* Cs₂NiMnBr₆ (cesium nickel manganese bromide) (R3̄m): r2SCAN+U+rVV10 Curie temp. 137 K, magnetic transition temperature from mean-field theory (MFT) 276 K, Curie–Weiss temperature -160 K, magnon bandwidth 103 meV, spin stiffness D 209 meV Å², exchange stiffness coefficient 0.83 pJ/m
* Cs₄KMg₃F₁₂ (cesium potassium magnesium fluoride) (Im3̄m): r2SCAN Curie temp. 30 K, magnetic transition temperature from mean-field theory (MFT) 38 K, Curie–Weiss temperature 38 K, magnon bandwidth 387 meV
* Ba₂CrS₄ (barium chromium sulfide) (Pnma): r2SCAN+rVV10 Curie temp. 11 K, magnetic transition temperature from mean-field theory (MFT) 33 K, Curie–Weiss temperature 33 K, magnon bandwidth 17 meV, spin stiffness D 11 meV Å², exchange stiffness coefficient 0.05 pJ/m
* Cr₂Se₃ (chromium selenide) (R3̄m): r2SCAN+rVV10 Curie temp. 376 K, magnetic transition temperature from mean-field theory (MFT) 534 K, Curie–Weiss temperature 534 K, magnon bandwidth 122 meV, spin stiffness D 182 meV Å², exchange stiffness coefficient 4.3 pJ/m; vs measured: Cr2Se3 (R-3): Curie-Weiss temperature -158.6 K (from the magnetic susceptibility, on a polycrystal); Cr2Se3 (phase not stated): Curie temperature 200 K (monolayer, film, approximate, weak ferromagnetism, MBE-grown, XMCD)